We ran rVV10 on titanium ditelluride (P63mc) (+4.5% biaxial strain in the (0001) plane) and found that its near-Fermi-level density of states (DOS, window half-width ≈ 0.2 eV) is 0.629 states/eV per atom, its strain energy is 25.89 meV/atom and its direction-averaged in-plane stress σip (positive for tension) is 3.114 GPa. We ran r2SCAN on ordered K0.5Na0.5NbO3 (Pm) (-1.5% biaxial strain in the (001) plane) (remark: without LO-TO splitting) and found that its highest Γ-point phonon frequency is 879 cm-1. We ran r2SCAN on PdIr2Ge3 (P4/mmm) and found that its ρλ along the c-axis is 9.327 10⁻¹⁶ Ω m². When ordered Mg0.5Cd0.5Se (P-4m2) is calculated with BLYP, the theoretical lowest direct band-gap energy E_dir is 1.259 eV. When NbRh2Pd (P4/mmm) is calculated with r2SCAN, the V/N is 14.7 A^3/atom. When ordered AgGe0.5Si0.5Se2 (Fmm2) is calculated with PBEsol, the V/N is 24.0 A^3/atom. We ran PET-OMat-S (machine-learned potential) on hcp Fe (P63/mmc) (-0.75% biaxial strain in the (11-20) plane) (remark: without LO-TO splitting) and found that its highest Γ-point phonon frequency is 313 cm-1. We ran r2SCAN on Sn2KCsO3 (C2) and found that its theoretical band gap Eg is 1.75 eV. When YLaCN2O2 (P3m1) is calculated with HSE06, the lowest zone-center optical phonon frequency (negative if imaginary) is 107.6 cm-1. We ran HSE06 on SnHg (Pm-3m) and found that its theoretical band gap Eg is 0.00 eV. Experimentally, SnHg (phase not stated) has a band gap of 0 eV (a metal, no gap). When HfSnO4 (C2/c) (+0.75% biaxial strain in the (100) plane) is calculated with r2SCAN, the cell length a is 6.845 angstrom, the b is 10.63 angstrom, the c-axis length is 5.085 angstrom, the density is 8.730 g/cm3, the average nearest-neighbour interatomic distance is 2.030 angstrom and the shortest O–X distance (X in the first shell) is 1.999 angstrom. We ran r2SCAN on MoZnN2 (P63/mmc) and found that its ΔEf is -0.42 eV per atom. We ran r2SCAN on ordered Zn0.5Mg0.5Se0.25Te0.75 (R3m) and found that its lowest zone-center optical phonon frequency (negative if imaginary) is 32.25 cm-1. When TaCo2Ni (P4/mmm) is calculated with PBEsol, the V/N is 11.7 A^3/atom. We ran PBEsol on MoWZrTa (P4mm) and found that its lowest zone-center optical phonon frequency (negative if imaginary) is 108.5 cm-1, its phonon-limited basal-plane resistivity at 300 K is 13.57 μΩ cm, its phonon-induced electrical resistivity in the c direction at 300 K is 14.88 μΩ cm, its electron-phonon coupling constant λ is 0.755 and its electron mean free path (EMFP) at 300 K is 4.569 nm. We ran r2SCAN on Ti2Ta3N5 (P-6m2) and found that its magnetic moment per atom is 0.18 μB per atom. When h-Al2Ti (-3% biaxial strain in the (100) plane, other dimensions held) is calculated with MS-B86bl, the near-Fermi-level density of states (DOS, window half-width ≈ 0.2 eV) is 0.423 states/eV per atom, the strain energy is 27.27 meV/atom and the direction-averaged in-plane stress σip (positive for tension) is -9.258 GPa. When ZnGeP2 (P-4m2) is calculated with HSE06, the theoretical band gap Eg is 0.94 eV. Experiment gives ZnGeP2 (I-42d) a band gap of 2.2 eV. We ran optPBE-vdW on CuAsSe (P-3m1) and found that its V/N is 22.7 A^3/atom. When CuAsSe (Pbcn) is measured, the volume is 21.29 Å³/atom (diffraction). We ran r2SCAN on ordered InAs0.25P0.75 (Pm-3m) (-1% uniaxial strain along [110]) and found that its V/N is 21.2 A^3/atom. When GeSi3 (I-42d) (-1.5% uniaxial strain along [100]) is calculated with MACE-MPA-0 (machine-learned potential) (remark: without LO-TO splitting), the highest Γ-point phonon frequency is 406 cm-1. In the lab, Si0.75Ge0.25 (diamond-type random alloy, Fd-3m) shows a highest zone-centre phonon of 502 cm⁻¹ (film, 300 K, Raman scattering). When MgTaRu2 (Fm-3m) is calculated with PET-OMAD-S (machine-learned potential), the bulk elastic modulus is 200 GPa. We ran PBEsol on TiLiCsF6 (P312) and found that its bulk elastic modulus is 25 GPa. When RuLa2Ba (R3m) is calculated with vdW-DF-cx, the V/N is 35.5 A^3/atom. We ran r2SCAN on Rh2TaB4 (Immm) and found that its theoretical band gap Eg is 0.00 eV. We ran PBEsol on ordered Mg0.25Zn0.75S0.25Te0.75 (R3m) (on the lattice of CdZn3STe3) (remark: without LO-TO splitting) and found that its highest Γ-point phonon frequency is 322 cm-1. When ZrF4 (Fddd) (on the lattice of PtF4) is calculated with r2SCAN, the lowest zone-center optical phonon frequency (negative if imaginary) is 95.79 cm-1, the ⟨ε∞⟩ is 2.623 and the isotropically averaged refractive index n(λ → ∞) is 1.620. Experiment gives unstrained ZrF4 (phase not stated) a refractive index of 1.59 (monoclinic). We ran PBEsol on SnCa2Se2S2 (Pbam) (remark: doubtful: the gap is so narrow that the bands may be inverted) and found that its hole effective mass (harmonic mean over directions) is 0.477 m0. When InLa3S (Pm-3m) is calculated with LDA, the near-Fermi-level density of states (DOS, window half-width ≈ 0.2 eV) is 0.634 states/eV per atom, the isotropic shear modulus μ (Hill approximation) is 28.25 GPa, the VRH-averaged elastic modulus E is 73.30 GPa, the elastic constant C11 is 152.4 GPa, the elastic constant C12 is 14.23 GPa and the elastic constant C44 is 13.96 GPa. We ran PBEsol on Pd2Mn3 (P4/mmm) (remark: not the ground state; doubtful) and found that its lowest zone-center optical phonon frequency (negative if imaginary) is 62.19 cm-1. We ran HSE06+D3(BJ) on Bi4Se2S (R-3m) (at 4.5 GPa) and found that its V/N is 26.0 A^3/atom. We ran LDA on BeZn2S3 (Imm2) (at 6 GPa) and found that its theoretical lowest direct band-gap energy E_dir is 2.954 eV.